DFT results

Within r2SCAN, MoTa (Cmmm, no. 65) is found to have a formation energy of -0.10 eV per atom.
Within r2SCAN, Fe2Ni (Pnma) is found to have a shear modulus μ of 41.0 GPa, a Young's modulus of 115 GPa, a negative ratio of transverse to axial strain of 0.40, a density ρ of 8.22 g/cm³, a bulk modulus −V(∂P/∂V) of 184 GPa and a universal anisotropy index A^U of 19. Measurements on Fe2Ni (alloy, Fm-3m) find a bulk modulus of 101.6 GPa (298 K, adiabatic).